DFT-r2SCAN gives cubic potassium hexafluorogermanate a volume of 15.1 Å³ per atom. When K2GeF6 (P-3m1) is measured, the volume is 14.13 Å³/atom (diffraction). DFT-PBEsol gives orthorhombic IrCoRhAl<sub>4</sub> [Amm2, no. 38] a volume of 14.0 Å³ per atom. DFT-PBEsol gives trigonal GaSiO<sub>3</sub> [P-31m, no. 162] a volume of 11.5 Å³ per atom. PET-MAD-S 1.6 (machine-learned potential) predicts that tetragonal Sr<sub>2</sub>Au<sub>2</sub>Bi [P4/mbm, no. 127] has a volume of 28.7 Å³ per atom. SOGGA predicts that cubic YRhZn<sub>4</sub> [F-43m, no. 216] has a volume of 15.0 Å³ per atom. DFT-r2SCAN gives orthorhombic Co<sub>2</sub>NiAgAl<sub>4</sub> [Cmmm, no. 65] a volume of 12.6 Å³ per atom. PET-OMat-S (machine-learned potential) predicts that tetragonal Co<sub>4</sub>Pt<sub>5</sub>Ni<sub>4</sub> [I4/m, no. 87] has a volume of 12.9 Å³ per atom. DFT-HSE06 predicts that tetragonal MgAlFe<sub>2</sub>Ni<sub>4</sub>C<sub>2</sub> [I4/mmm, no. 139] has a volume of 10.3 Å³ per atom. DFT-HSE06 gives orthorhombic Sr<sub>2</sub>OSe [Cmcm, no. 63] a volume of 25.5 Å³ per atom. DFT (LDA) gives orthorhombic Y<sub>3</sub>AsSb<sub>2</sub> [Fmmm, no. 69] a volume of 26.2 Å³ per atom. DFT-r2SCAN predicts that Cr2Ni5Rh [I4/mmm] (remark: doubtful: the run may have ended in a false, metastable or unconverged electronic or spin state) has a volume of 11.5 Å³ per atom. DFT-r2SCAN predicts that orthorhombic Co<sub>3</sub>IrAl<sub>2</sub>Ga<sub>2</sub> [Pmmm, no. 47] has a volume of 12.1 Å³ per atom. DFT-HSE06 predicts that monoclinic Al4 As4 Ga1 In1 Sb2 [Cm, #8] has a volume of 25.8 Å³ per atom. DFT-r2SCAN predicts that tetragonal LaIrSbO [P4/nmm, no. 129] has a volume of 20.1 Å³ per atom. r2SCAN-L gives CsCl-type YAl a volume of 23.0 Å³ per atom. PET-MAD-S 1.6 (machine-learned potential) gives Cu2ZnSnS2Te2 [Fmm2] a volume of 24.0 Å³ per atom. PET-OMAD-S (machine-learned potential) gives LaYAl2 [I4/mmm] a volume of 24.3 Å³ per atom. DFT-HSE06 predicts that monoclinic Rb<sub>2</sub>Li<sub>4</sub>Br<sub>5</sub>Cl [C2, no. 5] has a volume of 27.2 Å³ per atom. r2SCAN+D3(BJ) predicts that orthorhombic Si<sub>4</sub>C<sub>3</sub>Ge [Pmn2<sub>1</sub>, no. 31] has a volume of 12.4 Å³ per atom. DFT-PBEsol gives monoclinic InZr<sub>5</sub>N<sub>4</sub> [C2/m, no. 12] a volume of 14.5 Å³ per atom. DFT-r2SCAN gives orthorhombic CaAuIn [Pnma, no. 62] a volume of 23.9 Å³ per atom. As measured, it has a volume of 23.72 Å³/atom (diffraction). PET-OMat-S (machine-learned potential) gives orthorhombic SrSnCdSb<sub>2</sub> [Cmc2<sub>1</sub>, no. 36] a volume of 31.5 Å³ per atom. DFT-r2SCAN predicts that orthorhombic Sn<sub>3</sub>SiO<sub>8</sub> [Immm, no. 71] has a volume of 11.0 Å³ per atom. WC predicts that CdGa2SiAs4 [I-42m] has a volume of 23.4 Å³ per atom. DFT-PBEsol gives monoclinic SnGe<sub>2</sub>Si<sub>3</sub>C<sub>2</sub> [Pm, no. 6] a volume of 16.9 Å³ per atom. DFT-PBEsol predicts that tetragonal Cu<sub>3</sub>ScAl<sub>2</sub>SiSe<sub>8</sub> [P-4, no. 81] has a volume of 22.5 Å³ per atom. MACE-MPA-0 (machine-learned potential) predicts that orthorhombic La<sub>3</sub>Ni<sub>3</sub>Ge<sub>2</sub> [Cmcm, no. 63] has a volume of 22.2 Å³ per atom. PET-OMat-S (machine-learned potential) gives orthorhombic Fe<sub>2</sub>NiB [Pnma, no. 62] a volume of 9.7 Å³ per atom. DFT (LDA) gives Cd4Hg2SeSTe4 [C222] a volume of 30.7 Å³ per atom. r2SCAN+SOC predicts that orthorhombic IrPd [Fddd, no. 70] has a volume of 14.4 Å³ per atom. DFT-r2SCAN gives triclinic ZnHgGe<sub>2</sub>P<sub>2</sub>As<sub>2</sub> [P1, no. 1] a volume of 22.5 Å³ per atom. DFT-PBEsol gives tetragonal SnGe<sub>7</sub>C<sub>2</sub> [I-4m2, no. 119] a volume of 19.0 Å³ per atom.